1. MgIn2S4 (Imma): r²SCAN0 formation energy per atom -1.11 eV atom⁻¹
2. C15 HfCo2 (Fd-3m): BEEF-vdW formation energy per atom -0.33 eV atom⁻¹; vs experiment: formation enthalpy = -118 kJ/mol, or -0.408 eV per atom (by direct synthesis calorimetry)
3. ammonium chloride phase III: revPBE+D3 formation energy per atom -0.64 eV atom⁻¹; vs experiment: NH4Cl (sal ammoniac, Pm-3m): formation enthalpy = -75.15 kcal/mol
4. CePt (Cmcm): BEEF-vdW, with its ensemble's spread formation energy per atom -1.11 eV atom⁻¹; vs experiment: formation enthalpy = -1.076 eV/atom (298 K, high temperature calorimetry)
5. Cr2GaC (P63/mmc): GGA-PBEsol formation energy per atom -0.20 eV atom⁻¹
6. AuI (P42/ncm): r²SCAN-L formation energy per atom -0.09 eV atom⁻¹; vs experiment: formation enthalpy = 0 eV/atom (powder, 298.15 K, evaluated thermochemical table)
7. Fe2CoGa (F-43m): r²SCAN0 formation energy per atom -0.13 eV atom⁻¹
8. eulytine (bismuth orthosilicate): RPBE formation energy per atom -1.86 eV atom⁻¹
9. TeI4 (I41/amd): r²SCAN0 formation energy per atom -0.12 eV atom⁻¹; vs experiment: TeI4 (phase not stated): formation enthalpy = -45.18 kJ/mol (298.15 K, vapour pressure)
10. BiTeCl (bismuth tellurochloride) (P63mc): optB88-vdW formation energy per atom -0.69 eV atom⁻¹; vs experiment: formation enthalpy = -165.2 kJ/mol, or -0.5709 eV/atom (298 K, from decomposition vapour pressure data)
11. trirutile zinc tantalate: HSE06, corrected for spin-orbit coupling formation energy per atom -2.64 eV atom⁻¹
12. ReCl3 (rhenium trichloride) (R-3m): r²SCAN+rVV10, corrected for spin-orbit coupling formation energy per atom -0.90 eV atom⁻¹; vs experiment: formation enthalpy = -264 kJ/mol (298 K)
13. jeppeite (potassium hexatitanate): r²SCAN+D3 formation energy per atom -3.21 eV atom⁻¹
14. D023 HfAl3 (I4/mmm): GGA-PBE formation energy per atom -0.40 eV atom⁻¹; vs experiment: formation enthalpy = -148 kJ/mol (powder, 300 K, high-temperature direct drop calorimetry)
15. Heusler Ni2NbGa (Fm-3m), geometry optimized with r2SCAN: RPA formation energy per atom -0.36 eV atom⁻¹
16. Rb3Nb2AsSe11 (Cc): PBE+D3 formation energy per atom -0.72 eV atom⁻¹